Computed values

Compound & Symmetry & Functional & Volume [Å³/atom] & lab value \\
\hline
MgFeTi4O10 & Amm2 & r2SCAN+U & 11.5 & - \\
SrSmAlO4 & Cmcm & r2SCAN meta-GGA & 12.1 & - \\
Cu23In6 & Fm-3m & r2SCAN meta-GGA & 13.8 & - \\
L12 PuPb3 & - & r2SCAN meta-GGA & 28.8 & volume = 27.79 Å³/atom (diffraction) \\
L12 hafnium trialuminide & Pm-3m & r2SCAN meta-GGA & 16.7 & - \\
hexagonal gallium(III) phosphide & - & DFT (PBEsol) & 20.1 & GaP (F-43m): volume = 20.24 Å³/atom (diffraction) \\
Ba3Co10O17 & R-3m & r2SCAN meta-GGA & 11.1 & volume = 11.20 Å³/atom (296 K, diffraction) \\
Cu3MgV4O14 & P1 & r2SCAN+U & 13.4 & - \\
Ag2GaAlTe4 & I-4 & HSE06 hybrid DFT & 30.8 & - \\
BaNb15N20 & Cm & r2SCAN meta-GGA & 12.1 & - \\
YWO4 & Cmmm & r2SCAN meta-GGA & 13.0 & - \\
InSbTe3 & R-3m & r2SCAN+rVV10 & 32.2 & - \\
CuPdSe2 & Pmna & r2SCAN meta-GGA & 21.4 & - \\
Ga7AlAs8 & F-43m & HSE06 hybrid DFT & 22.9 & - \\
stolzite (PWO) & - & HSE06 hybrid DFT & 15.3 & volume = 15.04 Å³/atom (290 K, diffraction) \\
Ga2Sb2Te5 & P-3m1 & DFT-LDA & 27.6 & - \\